First-principles data

Within DFT-r2SCAN, LiAu2Ga in Fm-3m is found to have a mean atomic volume of 15.5 Å^3/atom.

NaSn5 in Pmmm was studied in DFT-r2SCAN, where its mean atomic volume equals 26.8 Å^3/atom.

monoclinic Nb$_2$O$_5$ in No. 10 was studied in DFT-r2SCAN, where its mean atomic volume equals 12.2 Å^3/atom. In the lab, Nb2O5 (C2/c) shows a volume of 11.91 Å³/atom (diffraction).

tetragonal Mg$_7$Pt$_2$C in No. 139 was studied in DFT-r2SCAN, where its mean atomic volume equals 17.4 Å^3/atom.